Calculated properties

HSEsol predicts that a nanosheet of CrI3 (chromium triiodide) has a largest spin moment on one atom of 3.216 μB.

DFT (PBE) predicts that ScBa2NbO6 (No. 123) (+4.5% biaxial strain in the (001) plane) has an energy relative to the unstrained cell of 49.59 meV/atom and a mean in-plane stress, positive in tension of 11.31 GPa.

PET-OMat-S (machine-learned potential) gives NaCrMoS4 (No. 10) a lowest optical phonon at the zone centre (negative if imaginary) of -168.4 cm⁻¹.

PET-MAD-S 1.6 (machine-learned potential) gives Ge3S2Se (No. 164) (remark: without LO-TO splitting) a highest zone-center phonon of 230 cm-1.

DFT (PBE) predicts that beta-sodium disulfide (+1% uniaxial strain along [0001], other dimensions held) has a mean distance to the nearest neighbour of 2.542 Å, a shortest distance from S to its first shell of neighbours of 2.171 Å and a longest distance from S to its first shell of neighbours of 2.171 Å.

DFT (PBEsol) gives ordered Sn0.2Si0.8C (No. 156) (at 3 GPa) a volume of 11.2 Å³/atom.

DFT (PBEsol) gives Co3Pt3Al2 (No. 69) (no spin) a lattice constant a of 7.229 Å, a lattice constant b of 7.469 Å, a lattice constant c of 7.525 Å, a density of 13.34 g/cm³ and a mean distance to the nearest neighbour of 2.599 Å.

DFT-LDA predicts that a nanosheet of ordered Hf0.5Zr0.5NBr (+6% uniaxial strain in its plane, at right angles to a shortest lattice vector, other dimensions held) has an electron affinity of 4.81 eV.

rVV10 gives ordered Ge0.125Si0.875C (No. 156) a volume of 10.8 Å³/atom.

DFT (PBE) predicts that Sn2InTaO6 (No. 123) has a density of 7.443 g/cm³, a mean distance to the nearest neighbour of 2.164 Å, a lattice constant a of 4.106 Å, a lattice constant c of 8.328 Å and a mean distance from the Sn site to its 12 nearest neighbours of 2.929 Å.

DFT (PBE) gives Mn2V4Si5 (Ibam) a largest spin moment on one atom of 2.810 μB.

PET-MAD-S 1.6 (machine-learned potential) predicts that HfMoN2 (No. 164) has a bulk modulus of 265 GPa.

DFT (PBEsol) gives W3TeO12 (Pmm2) (remark: doubtful) an electron effective mass of 0.58 m_e.

SevenNet-l3i5 (machine-learned potential) gives Ni2Si (Pnma) a volume of 11.0 Å³/atom. In the lab, it shows a volume of 10.92 Å³/atom (diffraction).

r2SCAN meta-GGA gives InGaO3 (No. 148) a computed band gap of 2.09 eV. Experiment gives InGaO3 (β-Ga2O3 type, C2/m) a band gap of 3.3 eV (approximate).

r2SCAN meta-GGA predicts that WO3 (tungsten trioxide) (No. 130) (at 8 GPa) has a lattice constant a of 5.111 Å, a lattice constant c of 7.742 Å, a density of 7.615 g/cm³, a mean distance to the nearest neighbour of 1.824 Å and a shortest distance from W to another atom of 1.759 Å. In the lab, WO3 (P4/ncc) at ambient pressure shows a = 5.288, c = 7.863 Å (diffraction). In the lab, WO3 (monoclinic, P21/c) at ambient pressure shows a density of 7.2 g/cm³.